Zn8S2Se3Te3 (Pm), -3% biaxial strain in the (001) plane by GGA-PBE => cell volume per atom 24 A^3/atom
GaSb (P4/nmm) by DFT-LDA => cell volume per atom 23 A^3/atom
Cd2Zn3S4Te (R3m) by PET-OMat-S (machine-learned potential) => cell volume per atom 24 A^3/atom
Li2AuBi (Fm-3m) by DFT-LDA => cell volume per atom 17 A^3/atom; vs experiment: Li2AuBi (F-43m): volume = 18.38 Å³/atom (diffraction)
In2Al4N5P (P3m1), +0.5% biaxial strain in the (0001) plane by PET-MAD-S 1.6 (machine-learned potential) => cell volume per atom 14 A^3/atom
Cs2BaPbCl6 (P4/mmm), under 4 GPa by MACE-MPA-0 (machine-learned potential) => cell volume per atom 36 A^3/atom
Ni3Pd (Fm-3m) by revPBE => cell volume per atom 12 A^3/atom
Si3H (P-3m1), under biaxial strain of -2% in the (0001) plane by rev-vdW-DF2 => cell volume per atom 18 A^3/atom
RuNbO4 (Cmmm), +2.4% biaxial strain in the (100) plane by GGA-PBEsol => cell volume per atom 11 A^3/atom
HfNb3N4 (Pm-3m) by GGA-PBEsol => cell volume per atom 11 A^3/atom
willemite-II Si3N4 by GGA-PBE => cell volume per atom 10 A^3/atom; vs experiment: Si3N4 (P63/m): volume = 10.42 Å³/atom (diffraction)
TaWSe8 (P422) by DFT-LDA => cell volume per atom 21 A^3/atom
MgScAlO4 (R3m), under biaxial strain of +1.5% in the (0001) plane by GGA-PBE => cell volume per atom 11 A^3/atom
NbWMoSi6 (Imm2), under 4 GPa by MACE-MPA-0 (machine-learned potential) => cell volume per atom 14 A^3/atom
NiCu (Cmmm) by SevenNet-l3i5 (machine-learned potential) => cell volume per atom 11 A^3/atom
baddeleyite-type TiO2, under biaxial strain of +0.8% in the (001) plane by PET-OMat-S (machine-learned potential) => cell volume per atom 10 A^3/atom; vs experiment: unstrained TiO2 (P21/c): volume = 8.68 Å³/atom (diffraction)
Ni6InSn (P4/mmm) by revPBE => cell volume per atom 14 A^3/atom
CoAg2Al5 (P-3m1) by PET-OMat-S (machine-learned potential) => cell volume per atom 16 A^3/atom
BePtSe3 (Cmcm), under 4 GPa by GGA-PBE => cell volume per atom 20 A^3/atom
FeB (Pnma) by PET-OMat-S (machine-learned potential) => cell volume per atom 8 A^3/atom; vs experiment: volume = 8.23 Å³/atom (300 K, diffraction)
CdZn5S3Se3 (P3m1) by MACE-MPA-0 (machine-learned potential) => cell volume per atom 23 A^3/atom
Cr3AgN (P-4m2) by GGA-PBEsol => cell volume per atom 12 A^3/atom
Ag3CuIn4 (Pmm2), -0.75% biaxial strain in the (001) plane by r²SCAN => cell volume per atom 20 A^3/atom
spinel Ni3O4 by GGA-PBEsol (remark: not the ground state; doubtful) => cell volume per atom 9 A^3/atom
akimotoite (MgSiO3), under biaxial strain of +3% in the (0001) plane by r²SCAN => cell volume per atom 9 A^3/atom; vs experiment: unstrained MgSiO3 (R-3): volume = 8.75 Å³/atom (diffraction)
IrRhPt6 (P-6m2), under biaxial strain of -1.2% in the (0001) plane by SevenNet-0 (machine-learned potential) => cell volume per atom 15 A^3/atom
w-BN by GGA-PBE => cell volume per atom 6 A^3/atom; vs experiment: BN (F-43m): volume = 5.91 Å³/atom (diffraction)
Nb3W3C2N4 (Cm), under biaxial strain of +2.25% in the (001) plane by SevenNet-0 (machine-learned potential) => cell volume per atom 11 A^3/atom
MgBi (P-6m2), under biaxial strain of +2% in the (0001) plane by PET-OMAD-S (machine-learned potential) => cell volume per atom 27 A^3/atom
Li2NiTiS4 (P2/m) by GGA-PBE (remark: doubtful) => cell volume per atom 16 A^3/atom
TiNb2N3 (Immm), +1% uniaxial strain along [001] by MACE-MPA-0 (machine-learned potential) => cell volume per atom 11 A^3/atom
AuAlCl4 (C2/m) by PBE+D3(BJ) => cell volume per atom 23 A^3/atom